orthorhombic gadolinium scandate, on the r2SCAN+rVV10 structure by DFT-HSE06 (remark: on the structure from r²SCAN+rVV10, of the electrons alone, at long wavelengths) → refractive index 2.05, birefringence 0.0487 [experiment: GdScO3 (Pnma): refractive index = 2.17 (film, ellipsometry at 400 nm)]
berndtite (tin(IV) sulfide) (P-3m1) by PET-MAD, harmonic, on a structure that the potential relaxed and DFT didn't (remark: without LO-TO splitting) → top optical phonon 356 cm⁻¹ [experiment: highest zone-centre phonon = 339 cm⁻¹ (single crystal, room-temperature far-infrared reflectivity)]
hafnium indium carbide MAX phase by DFT-r2SCAN → cohesive energy 6.50 eV per atom
rocksalt europium(II) selenide by vdW-DF2 → spin moment of Eu 6.84 μB [experiment: ordered moment = 6.96 μB (NaCl type, for Eu, extrapolated to 0 K)]